First-principles data

With DFT-PBEsol, we obtain for rock-salt HfN (space group Fm-3m, No. 225) an elastic stiffness constant C44 of 122.4 GPa, a Poisson's ratio (Hill) of 0.257, a polycrystalline longitudinal sound velocity of 6.062 km/s, a shear sound speed (polycrystalline) of 3.465 km/s and a Debye temperature from elastic constants of 509.8 K. In the lab, it shows a C44 of 150 GPa (rock salt), a Poisson's ratio of 0.25 (cubic) and a Debye temperature of 291 K (NaCl type, 298 K, diffraction, X-ray Debye-Waller factors).
Calculations on hexagonal intermetallic GdCo5 (space group P6/mmm, No. 191) (-3% [0001] uniaxial strain) with DFT-PBE yield an a of 4.993 Å, a lattice parameter c of 3.835 Å, a D_calc of 9.064 g cm⁻³, an average nearest-neighbor distance ⟨dNN⟩ of 2.480 Å, a d_min(Co–first shell) of 2.399 Å and a maximum first-shell Co–neighbour separation r_max of 2.496 Å. In experiments on unstrained GdCo5 (CaCu5 type, P6/mmm), the density is 8.828 g/cm³ (X-ray density). In experiments on unstrained GdCo5 (D2d, P6/mmm), a = 4.96, c = 3.989 Å.
With DFT-PBEsol, we obtain for rhombohedral Al4C3 (+1% [0001] uniaxial strain) a frequency of the lowest Γ-point optical mode (negative values denote imaginary frequencies) of 167.3 1/cm.
Calculations on orthorhombic Ge2Si3 (space group Imm2, No. 44) with DFT-HSE06 yield a calculated band gap of 1.0 eV.
With PBE+D3(BJ), we obtain for BP (space group P-6m2) (started as WC type) a ΔHf of 0.8 eV atom⁻¹. Experiment gives BP (cubic, F-43m) a formation enthalpy of -29 kcal/mol (295 K, from violet phosphorus).
Calculations on 2H-AuAlO2 (+0.5% equibiaxial strain in (0001)) with HSE06@PBE yield a calculated lowest direct bandgap of 2.482 eV.
With DFT-r2SCAN, we obtain for hexagonal intermetallic Au2Ag (space group P63/mmc, No. 194) a DOS within ~0.2 eV of EF of 0.242 states/eV per atom.
Calculations on ferroelectric LiNbO3 (space group R3c) (+1.6% uniaxial strain along [11-20]) with DFT-PBE yield a mean atomic volume of 11 Å³ per atom. Experimentally, unstrained LiNbO3 (R3c) has a volume of 10.55 Å³/atom (diffraction).
Calculations on a sheet of ZrVP2Cl2 with DFT (LDA) yield a net magnetic moment μ of 0.1 Bohr magnetons per atom.
Calculations on trigonal Cd2SSe (space group P3m1, No. 156) (-2.4% equibiaxial strain in (0001)) with DFT-PBE (remark: without LO-TO splitting) yield a highest optical phonon frequency at Γ of 256 1/cm.
With DFT-r2SCAN, we obtain for tetragonal intermetallic ThPd4Al8 (space group I4/mmm, No. 139) a DOS within ~0.4 eV of EF of 0.319 states/eV per atom, a shear modulus (VRH average) of 76.84 GPa, an isotropic Young's modulus in the Voigt–Reuss–Hill (VRH) scheme of 193.9 GPa, an elastic stiffness constant C11 of 264.0 GPa, an elastic stiffness constant C12 of 80.32 GPa and an elastic stiffness constant C13 of 72.01 GPa.
With DFT-PBE, we obtain for rhombohedral magnesium cadmium zinc oxide MgCdZn3O5 (space group R3m, No. 160) (+1.5% equibiaxial strain in (10-10)) a mean atomic volume of 13 Å³ per atom.
With DFT-r2SCAN, we obtain for stannite CuZn2GaS4 a static relative permittivity of 9.
Calculations on ScGa3O6 (space group R3) with DFT-PBE yield a calculated band gap of 3.1 eV.
With WC, we obtain for orthorhombic tungsten silicide W2Si3 (space group Fmmm, No. 69) a DOS within ~0.2 eV of EF of 0.500 states/eV per atom.
With TPSS, we obtain for trigonal zirconium titanium nitride ZrTi2N3 (space group P-3m1, No. 164) a DOS within ~0.2 eV of EF of 0.357 states/eV per atom.